a learned potential, Reuss's bound at 300 K, on a structure that the potential relaxed and DFT didn't run on Sm2MoSiO8 [I-4m2] finished: MLIP-predicted bulk modulus (Reuss average) at room temperature = 134.6 GPa
DFT-r2SCAN run on CoTa6C3S6 [C2/m] finished: enthalpy of formation = -0.99 eV/atom
DFT-r2SCAN run on La4Mg2PdGe3 [Immm] finished: ρ_calc = 5.92 g/cm3, decomposition energy ΔE_d (compound minus competing phases) = 54 meV atom⁻¹, atomisation energy per atom = 4.27 eV/atom, total density of states (TDOS) at E_F = 0.68 per eV per atom
PBEsol, at 300 K with vibrations run on Cs4SrCl6 [R-3c] finished: V(300 K) from PBEsol including phonons = 38.69 Å³ per atom
r²SCAN+rVV10 run on AlCl2F [Immm] finished: ρ_calc = 2.71 g/cm3, decomposition energy ΔE_d (compound minus competing phases) = 22 meV atom⁻¹, atomisation energy per atom = 4.32 eV/atom
DFT-r2SCAN run on NbMoBe4 [P6_3mc] finished: magnetization M = 0.00 μB per atom
DFT-HSE06 run on sodium pyrosilicate (Na6Si2O7) [P1] finished: theoretical band gap = 5.14 eV
r²SCAN+rVV10 run on iron(II,III) oxide (Fe3O4) [Imma] finished: maximum magnetic moment on an individual atom = 3.61 μB, magnetisation μ_0M = 0.64 T, absolute spin polarisation at the Fermi level = 100 %, E(lowest non-FM order) − E(FM) = -253 meV per magnetic atom [lab value: Fe3O4 (Fd-3m): ordered moment = 3.82 μB (for Fe, A site, polarized neutron diffraction), saturation magnetisation = 0.603 T (bulk value)]
r²SCAN+U run on Na3LaMn3O3(AsO4)3 [P6_3/m] (remark: the magnetic order is undecided) finished: magnetization M = 0.48 μB per atom
DFT-HSE06 run on Cs2OsO4Cl2 [C2] finished: theoretical minimum direct band gap = 1.79 eV
HSE06+D3 run on rhombohedral bismuth ferrite [R3c] finished: theoretical minimum direct band gap = 3.47 eV, ρ_calc = 8.57 g/cm3 [lab value: density = 8.33 g/cm³ (rhombohedral R3c, powder, X-ray density, XRD Rietveld)]
DFT-r2SCAN run on Eu2IrCu3 [R-3m] finished: maximum magnetic moment on an individual atom = 6.79 μB, magnetisation μ_0M = 1.57 T, absolute spin polarisation at the Fermi level = 43 %, E(lowest non-FM order) − E(FM) = 15 meV per magnetic atom
DFT-r2SCAN run on Zr2FeSb2 [Pmc2_1] finished: maximum magnetic moment on an individual atom = 2.23 μB, magnetisation μ_0M = 0.00 T, absolute spin polarisation at the Fermi level = 0.0 %, E(lowest non-FM order) − E(FM) = -46 meV per magnetic atom
DFT-HSE06 run on beta-silver telluride finished: cell volume per atom = 23.4 Å³ per atom [lab value: volume = 22.58 Å³/atom (295 K, diffraction)]
DFT-PBE run on Bi8Te9 [R-3m] finished: enthalpy of formation = -0.21 eV/atom [lab value: formation enthalpy = -286.9 kJ/mol (powder, 298 K, EMF of concentration cells)]
DFT-r2SCAN run on LiMnC [F-43m] finished: ρ_calc = 4.17 g/cm3, decomposition energy ΔE_d (compound minus competing phases) = 270 meV atom⁻¹, atomisation energy per atom = 3.96 eV/atom, total density of states (TDOS) at E_F = 0.33 per eV per atom
r²SCAN+D4 run on YNbN2I2 [P21/m] finished: ρ_calc = 5.07 g/cm3
DFT-r2SCAN run on Pt5Al3 [Pbam] finished: ρ_calc = 15.09 g/cm3, decomposition energy ΔE_d (compound minus competing phases) = -6 meV atom⁻¹, atomisation energy per atom = 5.86 eV/atom, total density of states (TDOS) at E_F = 0.29 per eV per atom [lab value: density = 15.342 g/cm³ (X-ray)]
DFT-r2SCAN run on Heusler UPd2Pb finished: enthalpy of formation = -0.44 eV/atom
r²SCAN+rVV10 run on Cs2Mn3S4 [Ibam] finished: transport spin polarization for the optimal current direction = 0.0 %, largest altermagnetic band splitting = 0.00 eV, average altermagnetic spin splitting = 0.000 eV
DFT-PBE run on gamma-VH2 [Fm-3m] finished: enthalpy of formation = -0.21 eV/atom
DFT-r2SCAN run on zirconium thallium carbide MAX phase finished: enthalpy of formation = -0.75 eV/atom
DFT-r2SCAN run on Sc2CrBe3 [P6_3/mmc], spin polarisation off finished: G = 34 GPa, modulus of elasticity = 91 GPa
DFT-r2SCAN run on KPdF4 [P21/c] finished: theoretical minimum direct band gap = 1.20 eV